We ran DFT (LDA) on KMgRhCl6 [P312] and found that its average ε_∞ is 3.322, its long-wavelength refractive index n_∞ averaged over polarisation directions is 1.823 and its Δn (n_e − n_o) is -0.230.

We ran DFT (LDA) on magnesium carbodiimide [R3̄m, no. 166] (shear strain of +1.5% between the [112̄0] and [11̄00] directions) and found that its average ε_∞ is 3.363 and its long-wavelength refractive index n_∞ averaged over polarisation directions is 1.834.

When SrMg₂SbBi [P3m1, no. 156] is calculated with DFT-PBEsol (remark: doubtful), the average ε_∞ is 11.36, the lattice thermal conductivity at 300 K, averaged over x, y and z is 3.990 W/m·K, the κ_L perpendicular to c at 300 K is 4.190 W/m·K, the κ_L along the c axis at 300 K is 3.590 W/m·K, the average κ_L at 300 K (isotopically pure) is 4.029 W/m·K and the long-wavelength refractive index n_∞ averaged over polarisation directions is 3.371.

When K₂LiScI₅Br [Cm, no. 8] is calculated with DFT-PBEsol, the average ε_∞ is 4.328 and the long-wavelength refractive index n_∞ averaged over polarisation directions is 2.080.

When Mg₃Zn₄O₇ (magnesium zinc oxide) [R3m, no. 160] (+2% biaxial strain parallel to (0001)) is calculated with r²SCAN+D3(BJ)-ATM, the average ε_∞ is 3.659 and the long-wavelength refractive index n_∞ averaged over polarisation directions is 1.913.

We ran r²SCAN+D3(BJ) on Cs2Te [Pnma] and found that its average ε_∞ is 3.792 and its long-wavelength refractive index n_∞ averaged over polarisation directions is 1.947.

When ZnCdSn3O8 [Cm] (+0.5% uniaxial strain along [010]) is calculated with DFT-PBEsol (remark: doubtful), the average ε_∞ is 4.471 and the long-wavelength refractive index n_∞ averaged over polarisation directions is 2.115.

We ran AM05+U on orthorhombic barium titanium oxide and found that its average ε_∞ is 5.463 and its long-wavelength refractive index n_∞ averaged over polarisation directions is 2.337. As measured, BaTiO3 (Amm2) has a refractive index of 2.395 (orthorhombic, at 589 nm, least principal value). As measured, BaTiO3 (P4mm) has an electronic permittivity of 5.76 (approximate, square of visible refractive index 2.4).

When CsBiO₂ (cesium bismuth oxide) [C2/c, no. 15] is calculated with DFT-PBEsol, the average ε_∞ is 3.985 and the long-wavelength refractive index n_∞ averaged over polarisation directions is 1.996.

We ran DFT-r2SCAN on KAuC₂ (potassium gold carbide) [P4₂/mmc, no. 131] and found that its average ε_∞ is 3.962, its long-wavelength refractive index n_∞ averaged over polarisation directions is 1.990 and its Δn (n_e − n_o) is -0.367.

We ran HLE16 on NaH2I [Pmmn] and found that its average ε_∞ is 2.022 and its long-wavelength refractive index n_∞ averaged over polarisation directions is 1.422.

When AgCuAl₂Te₄ (silver copper aluminum telluride) [I4̄2m, no. 121] is calculated with DFT-PBEsol (remark: doubtful), the average ε_∞ is 9.939 and the long-wavelength refractive index n_∞ averaged over polarisation directions is 3.153.

We ran DFT-PBEsol on Cd₂MgZn₃S₂Se₄ [P1, no. 1] (remark: doubtful) and found that its average ε_∞ is 6.585 and its long-wavelength refractive index n_∞ averaged over polarisation directions is 2.566.

When discandium trisulfide [C2/m, no. 12] is calculated with DFT-PBEsol (remark: doubtful), the average ε_∞ is 8.490 and the long-wavelength refractive index n_∞ averaged over polarisation directions is 2.914.

We ran AM05 on SrAcInO₄ (strontium actinium indium oxide) [I4mm, no. 107] and found that its average ε_∞ is 4.392, its long-wavelength refractive index n_∞ averaged over polarisation directions is 2.096 and its Δn (n_e − n_o) is 0.036.

We ran DFT-PBEsol on Mg3O2Se [Cc] and found that its average ε_∞ is 4.399 and its long-wavelength refractive index n_∞ averaged over polarisation directions is 2.097.

We ran DFT-PBEsol on SiO2 [P21/c] (-0.8% biaxial strain in the (001) plane) and found that its average ε_∞ is 2.276 and its long-wavelength refractive index n_∞ averaged over polarisation directions is 1.509. In the lab, unstrained SiO2 (amorphous) shows an electronic permittivity of 2.25. In the lab, unstrained SiO2 (cristobalite) shows a refractive index of 1.487 (at 589 nm).

We ran r²SCAN+D3(BJ)-ATM on Lu2Al2GaN5 [R-3m] (-3.6% uniaxial strain along [1-100], other dimensions held) and found that its average ε_∞ is 7.090 and its long-wavelength refractive index n_∞ averaged over polarisation directions is 2.663.

We ran r²SCAN+D3(BJ) on Ag4TeSe [P4mm] and found that its average ε_∞ is 9.849 and its long-wavelength refractive index n_∞ averaged over polarisation directions is 3.138.

When ZnAl₂SnN₄ (zinc aluminum tin nitride) [Pm, no. 6] is calculated with DFT-PBEsol (remark: doubtful), the average ε_∞ is 6.128 and the long-wavelength refractive index n_∞ averaged over polarisation directions is 2.475.

We ran DFT-PBEsol on SbAsP6 [R3] (remark: doubtful) and found that its average ε_∞ is 28.21 and its long-wavelength refractive index n_∞ averaged over polarisation directions is 5.312.

When ordered Mg₀.₄Cd₀.₆Se₀.₄Te₀.₆ [Imm2, no. 44] (under an applied pressure of 2 GPa) is calculated with r²SCAN+D4, the average ε_∞ is 5.998 and the long-wavelength refractive index n_∞ averaged over polarisation directions is 2.449.

We ran DFT-PBEsol on Mg2Zn2S3O [Cm] and found that its average ε_∞ is 5.145 and its long-wavelength refractive index n_∞ averaged over polarisation directions is 2.268.

We ran DFT-PBEsol on SrBaMgPAs [Cmc2₁, no. 36] (remark: doubtful) and found that its average ε_∞ is 9.107 and its long-wavelength refractive index n_∞ averaged over polarisation directions is 3.018.

We ran DFT-PBEsol on K₂TeS₂ [Cmc2₁, no. 36] (remark: doubtful) and found that its average ε_∞ is 8.003 and its long-wavelength refractive index n_∞ averaged over polarisation directions is 2.829.

When Ca2Zn3O5 [R3m] is calculated with DFT-PBEsol (remark: doubtful), the average ε_∞ is 4.402 and the long-wavelength refractive index n_∞ averaged over polarisation directions is 2.098.

We ran SG4 on Ag₂PtF₆ (silver platinum fluoride) [R3̄, no. 148] (shear strain of +0.75% between the [11̄00] and [0001] directions) and found that its average ε_∞ is 3.313 and its long-wavelength refractive index n_∞ averaged over polarisation directions is 1.820.

When Ca₃Ta₂O₈ (calcium tantalum oxide) [R3̄m, no. 166] is calculated with r²SCAN+D3(BJ), the average ε_∞ is 3.405, the long-wavelength refractive index n_∞ averaged over polarisation directions is 1.845 and the Δn (n_e − n_o) is 0.039.

When MgZn3Se2STe [Pm] is calculated with r²SCAN+D3(BJ), the average ε_∞ is 5.958 and the long-wavelength refractive index n_∞ averaged over polarisation directions is 2.441.

We ran DFT-r2SCAN on CN [Pnnm, no. 58] and found that its average ε_∞ is 5.051 and its long-wavelength refractive index n_∞ averaged over polarisation directions is 2.248. In the lab, CN (Pbca) shows a refractive index of 1.462 (film, at 670 nm, 100 K, two-laser interferometry).

When ZnMoO4 [P21/c] (-1.5% biaxial strain in the (001) plane) is calculated with DFT-PBEsol, the average ε_∞ is 2.441 and the long-wavelength refractive index n_∞ averaged over polarisation directions is 1.562.

We ran DFT-r2SCAN on dilithium disulfide [P1̄, no. 2] and found that its average ε_∞ is 4.651 and its long-wavelength refractive index n_∞ averaged over polarisation directions is 2.157.